DFT results

[HSE06] ordered Mg₀.₂₅Hg₀.₅Zn₀.₂₅Te (P4̄m2): theoretical lowest direct band-gap energy E_dir = 1.126 eV, G_VRH = 16.43 GPa, isotropic Young's modulus in the Voigt–Reuss–Hill (VRH) scheme = 43.49 GPa, c11 = 67.99 GPa, c12 = 21.69 GPa, c13 = 34.19 GPa
[r2SCAN] BiInTe₃ (R3m): density ρ = 7.335 g/cc, ⟨d_NN⟩ = 3.090 angstrom, lattice parameter a = 4.415 angstrom, length of lattice vector c = 28.43 angstrom, avg. NN distance at the In site (6 neighbors) = 3.102 angstrom
[r2SCAN+D3(BJ)] C6H8Tl2O4 (P-1): ΔE_f = -0.37 eV per atom
[LAK] CrGa₂O₈Te (Cmmm), biaxially strained by -1.2% in the (001) plane: magnetic moment = 0.17 μ_B/atom
[rVV10] ZrVS4 (P-3m1): D(E) averaged from about 0.2 eV below to about 0.2 eV above E_F = 0.353 states/eV per atom, near-E_F spin polarization = 89.78 %, largest atomic spin magnetic moment = 1.147 Bohr magnetons, magnetocrystalline anisotropy per atom (positive favours an easy axis over an easy plane) = -0.008 meV atom⁻¹, magnetocrystalline anisotropy constant K (K > 0 for an easy axis) = -0.061 MJ/m³, element-resolved orbital moment for the most magnetic element = -0.015 Bohr magnetons
[HSE06+D3(BJ)] Cl₇InSe (P1): theoretical VBM–CBM gap = 4.09 eV
[rSCAN] Pd (Fm3̄m): average band velocity magnitude at E_F = 2.904 10⁵ m/s
[PBEsol] Al₃Ni₂Pt (P3m1), biaxially strained by -0.5% in the (101̄0) plane: V/N = 13.3 Å^3/atom
[PBEsol] Ce₃NZn (P4/mmm), at the lattice parameters of La₃ZnN: D(E) averaged from about 0.2 eV below to about 0.2 eV above E_F = 3.290 states/eV per atom, near-E_F spin polarization = 28.05 %, G_VRH = 25.08 GPa, isotropic Young's modulus in the Voigt–Reuss–Hill (VRH) scheme = 59.90 GPa, c11 = 68.61 GPa, c12 = 12.04 GPa
[r2SCAN] AgCa (Pm3̄m): density ρ = 4.905 g/cc, ⟨d_NN⟩ = 3.192 angstrom, lattice parameter a = 3.686 angstrom, avg. NN distance at the Ag site (8 neighbors) = 3.192 angstrom
[SevenNet-l3i5+D3(BJ) (machine-learned potential)] C22H2F10O2Se3 (P-1): ΔE_f = -0.44 eV per atom
[vdW-DF-C09] AuLa₂Ni₂ (Cmmm), under biaxial strain of -2.4% in the (001) plane, other dimensions fixed: D(E) averaged from about 0.2 eV below to about 0.2 eV above E_F = 0.765 states/eV per atom
[PBEsol] Al₂CuO₄ spinel, uniaxially strained by +0.5% along [001]: V/N = 9.4 Å^3/atom [measured: unstrained Al2CuO4 (Fd-3m): volume = 9.33 Å³/atom (diffraction)]
[r2SCAN] ordered ZrNbTa₂Si₀.₅Ge₁.₅ (I4mm), uniaxially strained by -0.8% along [001]: V/N = 17.7 Å^3/atom
[LDA] A15 Mo₃Si (Pm3̄n) (remark: doubtful): D(E) averaged from about 0.2 eV below to about 0.2 eV above E_F = 0.497 states/eV per atom
[r2SCAN+D3(BJ)] O₂Se (C2/c): harmonic mean of the directional hole effective masses = 1.565 mₑ
[DD-PBE0] C4H12Si (Pnma): theoretical lowest direct band-gap energy E_dir = 9.549 eV
[PBEsol] HgPbS₂ (C2/m): V/N = 22.8 Å^3/atom
[MS-B86bl] AuBa₂N (R3̄m): effective mass of electrons = 0.26 mₑ
[SCAN] TiV5C4 (P4/m) (remark: doubtful: it includes the strain energy of another functional's geometry): ΔE_f = -0.42 eV per atom
[r2SCAN+rVV10] MoSe₈Ti₂V (Cm): V/N = 21.3 Å^3/atom
[SG4] O₂SYb₂ (P3̄m1), external pressure of 6 GPa (remark: 4f levels left out): theoretical lowest direct band-gap energy E_dir = 3.178 eV
[PET-OMat-S (machine-learned potential)] AlSr₃ (P4/mmm): bulk modulus B_0 = 16 GPa
[PBEsol] ordered In₀.₆Ga₀.₄P (C2): ΔE_f = -0.27 eV per atom
[SevenNet-l3i5 (machine-learned potential)] SnHg3STe3 (P3m1): c44 = 7.10 GPa, ν_VRH = 0.390, longitudinal wave velocity of the polycrystalline aggregate = 2.354 km/s, transverse wave speed c_T in a polycrystalline solid = 0.999 km/s, Debye characteristic temperature from elastic data = 101.8 K
[SevenNet-l3i5 (machine-learned potential)] Ag₂AlZn₅ (Pbam), biaxially strained by +3% in the (010) plane: E_strain = 4.416 meV atom⁻¹, mean in-plane stress σ_∥ (positive = tensile) = 1.702 GPa
[PBEsol] Ba₃BiNa₃Sb₂ (P6̄2m), external pressure of 3 GPa: theoretical lowest direct band-gap energy E_dir = 0.545 eV
[PET-OMat-S (machine-learned potential)] CLaRe₂Si₂Y (Cm): bulk modulus B_0 = 119 GPa
[PET-OMat-S (machine-learned potential)] ErMgNi₄ (F4̄3m): G_VRH = 62.67 GPa, isotropic Young's modulus in the Voigt–Reuss–Hill (VRH) scheme = 161.8 GPa, c11 = 194.1 GPa, c12 = 96.34 GPa, c44 = 73.99 GPa, ν_VRH = 0.291
[HSE06] Fe₇Ge (Fm3̄m), at the lattice parameters of Ni₇Ge: theoretical VBM–CBM gap = 0.00 eV
[r2SCAN] InYZn (P-62m): ΔE_f = -0.55 eV per atom
[r2SCAN+D4] AsBiLaLu (R3m): D(E) averaged from about 0.2 eV below to about 0.2 eV above E_F = 0.127 states/eV per atom